Calculated properties

According to r2SCAN+rVV10, SnTa₃S₈ (space group Imm2, no. 44) has a density of states within about 0.4 eV of the Fermi level of 0.465 states/eV per atom.
According to rigid-ion Morse (force field), Zn₅MnO₆ (space group P3m1, no. 156) (+3% uniaxial strain along [11-20]) has a volume of 12.0 Å³ per atom.
According to PBE, BeLiP (space group P4/nmm, no. 129) has a formation energy of -0.60 eV per atom.
At the PBE level, OsSi (space group P63/mmc) (started as wurtzite) shows an energy relative to the P213 structure of 782.0 meV/atom.
According to BLYP, GeBi3SbSe7 (space group P3m1) (remark: doubtful: it includes the strain energy of another functional's geometry) has a formation energy of -0.27 eV per atom.
At the PET-OMAD-S (machine-learned potential) level, CSi₇ (space group Pmm2, no. 25) shows a lowest optical phonon at the zone centre (negative if imaginary) of 106.7 cm⁻¹.
According to MACE-MPA-0 (machine-learned potential), AlGaIn₂Se₆ (space group R3, no. 146) (remark: without LO-TO splitting) has a highest zone-center phonon of 233 cm⁻¹.
At the PBE level, Ni₂Pd₂SiGe₃ (space group Pm, no. 6) (-3% biaxial strain in the (001) plane) shows a density of states within about 0.2 eV of the Fermi level of 0.360 states/eV per atom, an energy relative to the unstrained cell of 16.52 meV/atom and a mean in-plane stress, positive in tension of -5.806 GPa.
According to PBEsol+D3(BJ)-ATM, MoWS₂Se₂ (space group P6̄m2, no. 187) (+1% biaxial strain in the (0001) plane, other dimensions held) has an energy relative to the unstrained cell of 3.114 meV/atom and a mean in-plane stress, positive in tension of 2.767 GPa.
According to LDA, full-Heusler InNi₂Sc has a density of states within about 0.2 eV of the Fermi level of 0.586 states/eV per atom and a mean Fermi velocity of 5.003 10⁵ m/s.
When CuI (F-43m) is measured, the volume is 27.74 Å³/atom (diffraction). According to GFN1-xTB (tight binding), CuI (copper(I) iodide) (space group P3m1, no. 156) (remark: doubtful: it relaxed to a cell whose proportions differ from the given one's by over 8%) has a volume of 29.5 Å³ per atom.
According to GFN1-xTB (tight binding), AlB5N6 (space group Cm) (-3.6% biaxial strain in the (100) plane, other dimensions held) has an energy relative to the unstrained cell of 46.20 meV/atom and a mean in-plane stress, positive in tension of -32.92 GPa.
At the PET-OMat-S (machine-learned potential) level, VWTa₃C₅ (space group R3m, no. 160) shows a lowest optical phonon at the zone centre (negative if imaginary) of 64.48 cm⁻¹.
At the revTPSS level, SnZrBa₂O₆ (space group Fm3̄m, no. 225) shows a formation energy of -2.86 eV per atom.
According to LDA, MoO₃ (molybdenum trioxide) (space group Pna2₁, no. 33) (+2.25% shear strain between [001] and [010]) (remark: doubtful) has a hole mass (harmonic mean over directions) of 3.374 m_e.
At the PBE+D3(BJ) level, Sn₂SSe₃ (space group P3̄m1, no. 164) (-1% uniaxial strain along [1-100]) shows an electron effective mass of 0.29 electron masses.
As measured, Pt (Fm-3m) has a C44 of 76.5 GPa (single crystal, 300 K), a Poisson's ratio of 0.397, a longitudinal speed of sound of 3.96 km/s (polycrystal, 293 K), a transverse speed of sound of 1730 m/s (293 K) and a Debye temperature of 225 K. According to WC, fcc platinum has an elastic constant C44 of 81.64 GPa, a Poisson's ratio (Hill average) of 0.389, a longitudinal speed of sound in a polycrystal of 4.143 km/s, a transverse speed of sound in a polycrystal of 1.769 km/s and an elastic Debye temperature of 240.3 K.
According to PBE, Ga₂Cu₂Pt (space group R3m, no. 160) (on the lattice of PtCu2Al2) has a mean distance to the nearest neighbour of 2.597 Å and a mean distance from the Ga site to its 12 nearest neighbours of 2.715 Å.
According to MACE-MPA-0 (machine-learned potential), a sheet of In₄Te₂SeS (+1.5% uniaxial strain along a shortest lattice vector) has an energy relative to the unstrained cell of 0.976 meV/atom and a uniaxial stress, positive in tension of 0.543 N/m.
According to PBEsol, ScTaGa2As2 (space group F222) (+1.5% biaxial strain in the (100) plane, other dimensions held) has a density of states within about 0.2 eV of the Fermi level of 0.414 states/eV per atom, an energy relative to the unstrained cell of 6.827 meV/atom and a mean in-plane stress, positive in tension of 4.295 GPa.
According to PBEsol, ScY2N3 (space group P-3m1) (remark: doubtful) has an elastic constant C44 of 137.4 GPa, a Poisson's ratio (Hill average) of 0.203, a longitudinal speed of sound in a polycrystal of 8.077 km/s, a transverse speed of sound in a polycrystal of 4.931 km/s and an elastic Debye temperature of 685.1 K.
According to PBEsol, VS2 (space group P-3m1) has a density of states at the Fermi level of 0.674 states/eV per atom and a mean Fermi velocity of 3.619 10⁵ m/s.
At the PBEsol level, ZnHgCd₂S₄ (space group P3m1, no. 156) (P3m1 order with 20% unlike pairs) shows a volume of 23.5 Å³ per atom.
At the PBEsol level, cubic perovskite cesium lead bromide (+3.6% shear strain between [110] and [001]) shows an energy relative to the unstrained cell of 0.664 meV/atom and a shear stress of 0.147 GPa.
At the revTPSS level, ZnPb₂SeTe₂ (space group P3m1, no. 156) (at 6 GPa) shows a computed band gap of 0.00 eV.
At the PBE+D3(BJ) level, PtTe₂ (platinum ditelluride) (space group P3̄m1, no. 164) (at 4.5 GPa) shows a resistivity times mean free path, ρλ (along c) of 16.07 10⁻¹⁶ Ω m².
According to PET-OMAD-S (machine-learned potential), CuPt-ordered GaInAs₂ (space group R3m, no. 160) (-1.5% biaxial strain in the (0001) plane) has a lowest optical phonon at the zone centre (negative if imaginary) of 41.65 cm⁻¹.
According to PBEsol, PdPtK₄C₄ (space group P3̄m1, no. 164) has a density of 3.585 g/cm³, a mean distance to the nearest neighbour of 2.098 Å, a lattice constant a of 5.096 Å, a lattice constant c of 10.42 Å and a mean distance from the K site to its 9 nearest neighbours of 3.238 Å.
According to HSE06, a sheet of WSeTe (+1.5% biaxial strain in its plane) (remark: doubtful) has an electron affinity of 3.39 eV.
According to LDA, AlB2-type yttrium diboride (-3% uniaxial strain along [11-20], other dimensions held) has a density of states within about 0.2 eV of the Fermi level of 0.355 states/eV per atom and a mean Fermi velocity of 5.759 10⁵ m/s.
At the PBEsol level, AlLi₃ (space group I4/mmm, no. 139) shows a density of 1.175 g/cm³, a mean distance to the nearest neighbour of 2.840 Å, a lattice constant a of 4.017 Å, a lattice constant c of 8.371 Å and a mean distance from the Li site to its 12 nearest neighbours of 2.881 Å.
According to r²SCAN, ZrAlPbLaO₆ (space group F4̄3m, no. 216) has a volume of 12.5 Å³ per atom.